First-principles data

According to HSE06, a neutral O interstitial in Y2ZrN3 (I4/mmm) (30-atom cell) has an electronic density of states near the Fermi level (within about 0.4 eV) of 0.114 states/eV per atom.
According to LAK, a 2D form of Sb2SeTe2 (No. 2) (1-layer-thick film) has an EA of 4.12 eV.
According to r2SCAN+rVV10, C3Ta2TiV (No. 160) (remark: doubtful: the average over energy may be far from the value at the Fermi level itself, and can even change the other way) has an electronic density of states near the Fermi level (within about 0.4 eV) of 0.522 states/eV per atom.
At the PBEsol level, a neutral palladium-on-iron antisite in FePdPt6 (No. 123) (32 atoms per supercell, pure elements as reference) shows a formation energy of 0.87 eV.
According to r2SCAN+SOC, Pt5RhTa6(001) surface (No. 71) (t_film = 5.9 Å) has a work function of 4.61 eV.
At the rMS-RPBEl level, MgY3Pd2CuAl2 (Amm2) (remark: doubtful: it includes the strain energy of another functional's geometry) shows an enthalpy of formation of -0.69 eV per atom.
At the GFN1-xTB (tight binding) level, Sb substituting for Ge (site 1 of 4) in Ge4Si5C3 (P3m1) (1 in 12) shows an electronic density of states near the Fermi level (within about 0.4 eV) of 0.141 states/eV per atom.
According to PBEsol, a neutral vacancy on the oxygen sublattice (next to 4 Ga) in Ga5O8Zn (No. 119) (28 atoms per supercell, pure elements as reference) (remark: doubtful: it relaxed to a cell whose proportions differ from the given one's by over 8%) has a formation energy of 4.08 eV.
At the PBEsol level, a neutral copper-on-ruthenium antisite in CuNiRu2 (No. 123) (36 atoms/cell) shows an electronic density of states near the Fermi level (within about 0.4 eV) of 1.218 states/eV per atom.
At the r²SCAN level, a neutral phosphorus-on-palladium antisite (11-fold site) in P2Pd7Sc (No. 139) (30 atoms/cell) shows a mean outward displacement of first-shell atoms from the defect site of 0.010 Å and a max. displacement of host atoms of 0.135 Å.
According to r²SCAN, Mg6PtRh2 (No. 164) has an electronic density of states near the Fermi level (within about 0.4 eV) of 0.306 states/eV per atom.
At the HSE06 level, Ge6Nb2W (No. 21) shows an electronic density of states near the Fermi level (within about 0.4 eV) of 0.248 states/eV per atom, a G_VRH of 130.9 GPa, a Hill-averaged Young's modulus of 314.0 GPa, a maximum zone-centre vibrational frequency of the computational cell of 275.2 cm^-1, a ν_VRH of 0.199 and an isotropic aggregate V_P of 6.052 km/s.
According to PBEsol, the (110) surface of CrAs2 (C2/m) (8.8 Å film) (remark: doubtful) has a work function of 4.77 eV.
According to r²SCAN, B8FeMn7 (No. 8) has a calculated energy gap of 0.00 eV.
At the HISS level, CoGeMg(100) surface (No. 129) (t_film = 9.6 Å) shows an electronic density of states near the Fermi level (within about 0.2 eV) of 0.429 states/eV per atom.
According to MGGAC, a neutral germanium-on-silicon antisite in ordered Ta2CSi0.5Ge0.5 (No. 187) (32 atoms/cell) has an electronic density of states near the Fermi level (within about 0.4 eV) of 0.316 states/eV per atom.
According to vdW-DF2, ordered GaAs0.8Sb0.2(100) surface (No. 82) (t_film = 18.2 Å) (remark: doubtful: it includes the strain energy of another functional's geometry) has a specific surface energy of 0.58 J/m2.
According to WC, a neutral vacancy on the bismuth sublattice in rhombohedral Ba2BiO6Ta (40 atoms/cell) has a calculated width of the largest electronic gap close to E_F of 2.409 eV and a calculated electronic gap between occupied and empty levels of 0.000 eV. In the lab, Ba2BiO6Ta (R-3) shows a band gap of 3.2 eV (film, 40 nm, optical absorption).
According to MACE-MPA-0 (machine-learned potential), NiSbSn(0001) surface (No. 166) (t_film = 7.0 Å) has a specific surface energy of 0.34 J/m2.
According to HSE06, Ni2Pt2TiSi3 (P2) (remark: doubtful: it includes the strain energy of another functional's geometry) has an enthalpy of formation of -0.54 eV per atom.
At the DD-PBE0 level, AuAlS2 (P2/c) shows a calculated width of the largest electronic gap close to E_F of 1.272 eV and a calculated electronic gap between occupied and empty levels of 1.272 eV.
According to PBEsol, a neutral aluminum self-interstitial in ordered In0.875Al0.125As0.375Sb0.625 (No. 156) (48 atoms per supercell, pure elements as reference) (remark: doubtful) has a formation energy of 1.36 eV.
According to optB86b-vdW, In substituting for Nb in NbAu2 (P6/mmm) (1 in 9) (remark: doubtful: it includes the strain energy of another functional's geometry) has a substitutional energy of 1.07 eV.
At the HSE06 level, a neutral gallium-on-platinum antisite in Ga6PtSr (No. 123) (32 atoms per supercell, pure elements as reference) (remark: doubtful: it includes the strain energy of another functional's geometry) shows a formation energy of 2.28 eV.